Simulation summary

Calculations on PtNi3Si4 [Cmc21] (+0.75% shear strain between [100] and [010]) with DFT-PBEsol yield a theoretical electronic band gap of 0.00 eV.
With optB88-vdW, we obtain for SnGeSe2 [C2/m, No. 12] (under uniaxial strain of -2% in the [0001] direction) a theoretical electronic band gap of 0.00 eV.
Calculations on RbSeO2F [P21/m, No. 11] ((001)-plane biaxial strain: +0.8%) with DFT-HSE06 yield a theoretical electronic band gap of 5.22 eV.
Calculations on a sheet of VF3 with DFT-HSE06 (remark: doubtful: the cells may be in different spin or electronic states, so their differences needn't come from the stated change) yield a theoretical electronic band gap of 0.00 eV.
With DFT-HSE06, we obtain for KV2S2O [P4/mmm, No. 123] a theoretical electronic band gap of 0.00 eV.
Calculations on MoN [Pnma, No. 62] with DFT-PBEsol yield a theoretical electronic band gap of 0.00 eV. Experimentally, MoN (phase not stated) has a band gap of 0 eV (a metal, no gap).
With HSEsol, we obtain for Pb2Sn2SeS3 [I4/mmm, No. 139] a theoretical electronic band gap of 0.00 eV.
Calculations on cubic perovskite SrSiO3 ((001) biaxial strain, ε∥ = -1.5%, ε⊥ = 0) with r2SCAN0 yield a theoretical electronic band gap of 6.79 eV.
Calculations on Mg4Zn3O7 [R3m, No. 160] with DFT-PBEsol yield a theoretical electronic band gap of 2.29 eV.
With DFT-PBEsol, we obtain for Ba2Zr2O5 [P4/mmm, No. 123] a theoretical electronic band gap of 0.00 eV.
Calculations on CsRbNiCl5 [Imm2, No. 44] with DFT-HSE06 yield a theoretical electronic band gap of 1.80 eV.
Calculations on Sn4SeS3 [Pm, No. 6] with DFT-HSE06 yield a theoretical electronic band gap of 0.66 eV. In the lab, SnS0.75Se0.25 (alloy, orthorhombic, Pnma) shows a smallest direct gap of 1.2 eV (film, UV-Vis transmission).
Calculations on Nb2CoZn [P4/mmm, No. 123] with DFT-r2SCAN yield a theoretical electronic band gap of 0.00 eV.
With HSE06+D3, we obtain for orthorhombic SiS2 (under uniaxial strain of -1% in the [001] direction) a theoretical electronic band gap of 4.03 eV.
With DFT-r2SCAN, we obtain for V6Cr5In [Immm, No. 71] a theoretical electronic band gap of 0.00 eV.
Calculations on BaPdGa6 [P4/mmm, No. 123] with DFT-HSE06 yield a theoretical electronic band gap of 0.00 eV.
With DFT (LDA), we obtain for ZrSnPtS6 [P3m1, No. 156] ((0001) biaxial strain, ε∥ = +1%, ε⊥ = 0) a theoretical electronic band gap of 0.65 eV.
Calculations on HfNi3Si4 [Pm, No. 6] ((010)-plane biaxial strain: -4.5%) with DFT-HSE06 yield a theoretical electronic band gap of 0.00 eV.
Calculations on Sn3Si2GeN8 [Cm, No. 8] (pressure: 10 GPa) with DFT-r2SCAN yield a theoretical electronic band gap of 1.86 eV.
With DFT-HSE06, we obtain for L12 Ni3Sn [Pm-3m] (+2.4% uniaxial strain along [001], other dimensions held) a theoretical electronic band gap of 0.00 eV. Experimentally, unstrained Ni3Sn (P63/mmc) has a band gap of 0 eV (metallic, no gap).
With DFT (LDA), we obtain for Ag5Cu3 [P2/m, No. 10] a theoretical electronic band gap of 0.00 eV.
Calculations on HfCl4 [P2/c, No. 13] ((001)-plane biaxial strain: +1%) with DFT (LDA) yield a theoretical electronic band gap of 3.70 eV.
With DFT-PBEsol, we obtain for epsilon-Ni3N (under uniaxial strain of -3% in the [11-20] direction) a theoretical electronic band gap of 0.00 eV.
With DFT-HSE06, we obtain for kesterite Cu2ZnSnSe4 a theoretical electronic band gap of 0.90 eV. Measurements on it find a band gap of 1.0 eV (kesterite, approximate value).
Calculations on TiSb3P [Pm] (+3% uniaxial strain along [010]) with r2SCAN+SOC yield a theoretical electronic band gap of 0.00 eV.
Calculations on FePt2Co6 [C2/m, No. 12] with DFT-r2SCAN yield a theoretical electronic band gap of 0.00 eV.
With PBEsol+D3, we obtain for KYbBr3 [Pm-3m, No. 221] a theoretical electronic band gap of 0.00 eV.
With AM05, we obtain for CsCd4Bi3 [P4/mmm, No. 123] (under uniaxial strain of +1.2% in the [110] direction) a theoretical electronic band gap of 0.00 eV.
Calculations on a sheet of VOCl with HSEsol yield a theoretical electronic band gap of 2.28 eV.
With DFT-r2SCAN, we obtain for W4BC [P2/c, No. 13] ((100) biaxial strain, ε∥ = +1.5%, ε⊥ = 0) a theoretical electronic band gap of 0.00 eV.
Calculations on CTe2 [P42/mnm, No. 136] (pressure: 3 GPa) with DFT-HSE06 yield a theoretical electronic band gap of 0.52 eV.
With DFT-HSE06, we obtain for BaSrLaNbO6 [Cm, No. 8] a theoretical electronic band gap of 4.79 eV.